First-principles data

Within DFT (r2SCAN), a neutral Al-on-Ga antisite (site 1 of 3) in Sc2Ga3Al3N8 [Pm] (32-atom cell) is found to have a calculated maximum bandgap in the neighbourhood of the Fermi energy of 3.326 eV and a calculated energy gap between occupied and unoccupied states of 3.326 eV.
MgHg2S3 [Imm2] was studied in MVS, where its calculated maximum bandgap in the neighbourhood of the Fermi energy equals 1.716 eV and its calculated energy gap between occupied and unoccupied states equals 1.716 eV.
A neutral vacant P site (site 1 of 2) in triclinic P₂S₇ [P1̄, #2] (36-atom supercell) was studied in HSE06+D3, where its calculated maximum bandgap in the neighbourhood of the Fermi energy equals 1.492 eV, its calculated energy gap between occupied and unoccupied states equals 1.492 eV, its M_tot per cell equals 1 μB and its maximum local spin moment equals 0.371 μB.
Within DFT (r2SCAN), Zn replacing Ga (next to 4 As) in rhombohedral Ga₂Al₄As₅Sb [R3, #146] (1/8 substitution) is found to have a calculated maximum bandgap in the neighbourhood of the Fermi energy of 1.200 eV and a calculated energy gap between occupied and unoccupied states of 0.000 eV.
Within hybrid DFT (HSE06), N replacing O (6-fold site) in tetragonal Rb₂LaNb₂O₇Cl [P4/mmm, #123] (dopant: N, 7.14%) is found to have a calculated maximum bandgap in the neighbourhood of the Fermi energy of 0.456 eV and a M_tot per cell of 1 μB.
Within hybrid DFT (HSE06), neutral Li in an interstitial position in monoclinic RbScCr₂O₈ [C2/m, #12] (36-atom supercell) (remark: doubtful) is found to have a calculated maximum bandgap in the neighbourhood of the Fermi energy of 2.390 eV.
H replacing O (next to 1 Cu and 2 Mo) in CuMoO₄-III [P1̄, #2] (dopant: H, 6.25%) was studied in hybrid DFT (HSE06) (remark: not the ground state; doubtful), where its calculated maximum bandgap in the neighbourhood of the Fermi energy equals 1.123 eV.
As measured, Hg3AsS4Br (P63mc) has an optical gap of 2.43 eV (taken as an indirect gap, at room temperature, from a Tauc plot of absorption, on a single crystal). hexagonal Hg₃AsS₄Br [P6₃mc, #186] was studied in M06-HF, where its calculated maximum bandgap in the neighbourhood of the Fermi energy equals 7.303 eV and its calculated energy gap between occupied and unoccupied states equals 7.303 eV.
Within DFT (PBEsol), orthorhombic TiSi₃C₄ [Amm2, #38] is found to have a calculated maximum bandgap in the neighbourhood of the Fermi energy of 1.394 eV and a calculated energy gap between occupied and unoccupied states of 1.394 eV.
Zn2Si33C35 [R3] (far pair) was studied in hybrid DFT (HSE06) (remark: doubtful: the moment doesn't fit the electron count, so bands are partly filled on this k-mesh), where its calculated maximum bandgap in the neighbourhood of the Fermi energy equals 1.984 eV, its calculated energy gap between occupied and unoccupied states equals 0.000 eV, its M_tot per cell equals 1.5 μB and its maximum local spin moment equals 0.233 μB.
Within HSE12s, Mn replacing Cd (site 5 of 5) in monoclinic Cd₈Se₃Te₅ [Cm, #8] (1/16 substitution) is found to have a calculated maximum bandgap in the neighbourhood of the Fermi energy of 1.432 eV, a calculated energy gap between occupied and unoccupied states of 1.432 eV, a M_tot per cell of 5 μB and a maximum local spin moment of 4.645 μB.
Within hybrid DFT (HSE06), Cl replacing S (3-fold site) in a sheet of ZrS₃ (dopant: Cl, 4.17%) (remark: doubtful: a missing or small moment may come from starting with too little spin, or none) is found to have a calculated maximum bandgap in the neighbourhood of the Fermi energy of 0.848 eV, a calculated energy gap between occupied and unoccupied states of 0.000 eV, a M_tot per cell of 0.000 μB and a maximum local spin moment of 0.000 μB.
Experimentally, AgCNS (C2/c) has a band gap of 3.4 eV (powder, nanostructure, diffuse reflectance). Within DD-RSH-CAM, Se replacing Ag in orthorhombic AgCNS (1/8 substitution) is found to have a calculated maximum bandgap in the neighbourhood of the Fermi energy of 2.767 eV, a calculated energy gap between occupied and unoccupied states of 1.802 eV and a M_tot per cell of 1 μB.
monoclinic BaTeO₄ [P2₁/c, #14] was studied in evGW@r²SCAN, where its calculated maximum bandgap in the neighbourhood of the Fermi energy equals 5.710 eV and its calculated energy gap between occupied and unoccupied states equals 5.710 eV.
orthorhombic InGa₃Se₄ [Pmm2, #25] was studied in HSEsol, where its calculated maximum bandgap in the neighbourhood of the Fermi energy equals 1.055 eV and its calculated energy gap between occupied and unoccupied states equals 1.055 eV.
Te substituting for Zr in La2Zr2O7 [Fd-3m] (1 in 8) was studied in hybrid DFT (HSE06), where its calculated maximum bandgap in the neighbourhood of the Fermi energy equals 4.384 eV and its calculated energy gap between occupied and unoccupied states equals 4.384 eV.
In experiments on undoped CaSnO3 (R-3), the band gap is 4.4 eV (powder, optical absorption). Gd replacing Ca in ilmenite-type CaSnO₃ (dopant: Gd, 25%) was studied in hybrid DFT (HSE06), where its calculated maximum bandgap in the neighbourhood of the Fermi energy equals 4.012 eV and its calculated energy gap between occupied and unoccupied states equals 0.000 eV.
Y replacing Zr (site 1 of 2) in tetragonal HfZr₃O₈ [P4̄m2, #115] (dopant: Y, 16.7%) was studied in hybrid DFT (HSE06), where its calculated maximum bandgap in the neighbourhood of the Fermi energy equals 5.458 eV, its calculated energy gap between occupied and unoccupied states equals 0.000 eV, its M_tot per cell equals 1 μB and its maximum local spin moment equals 0.130 μB.
Gd substituting for La in MgLa2GeO6 [R-3] (1 in 6) was studied in DFT (r2SCAN), where its calculated maximum bandgap in the neighbourhood of the Fermi energy equals 4.227 eV and its calculated energy gap between occupied and unoccupied states equals 4.227 eV.
Within DFT (LDA), a neutral Bi-on-Se antisite defect (site 5 of 6) in beta-KP₂BiSe₆ (40-atom supercell) (remark: doubtful) is found to have a calculated maximum bandgap in the neighbourhood of the Fermi energy of 0.848 eV.
Within PBEsol+D3(BJ), Ga replacing Pb in hexagonal RbPbAs [P6₃mc, #186] (1/8 substitution) is found to have a calculated maximum bandgap in the neighbourhood of the Fermi energy of 0.340 eV and a calculated energy gap between occupied and unoccupied states of 0.000 eV.
In the lab, MgGeP2 (sphalerite, F-43m) shows a band gap of 2.0 eV. Within hybrid DFT (HSE06), tetragonal MgGeP₂ [P4̄m2, #115] is found to have a calculated maximum bandgap in the neighbourhood of the Fermi energy of 1.066 eV and a calculated energy gap between occupied and unoccupied states of 1.066 eV.
Within hybrid DFT (HSE06), Tl substituting for Si in a sheet of ScSiSe3 (1 in 8) is found to have a calculated maximum bandgap in the neighbourhood of the Fermi energy of 1.036 eV, a calculated energy gap between occupied and unoccupied states of 1.036 eV, a M_tot per cell of 1 μB and a maximum local spin moment of 0.166 μB.
A neutral Cd vacancy (site 3 of 4) in Mg2Cd4SeTe5 [Pmm2] (24-atom cell) was studied in DD-r²SCANH (remark: doubtful: the moment doesn't fit the electron count, so bands are partly filled on this k-mesh), where its calculated maximum bandgap in the neighbourhood of the Fermi energy equals 1.535 eV, its calculated energy gap between occupied and unoccupied states equals 0.000 eV, its M_tot per cell equals 0.750 μB and its maximum local spin moment equals 0.246 μB.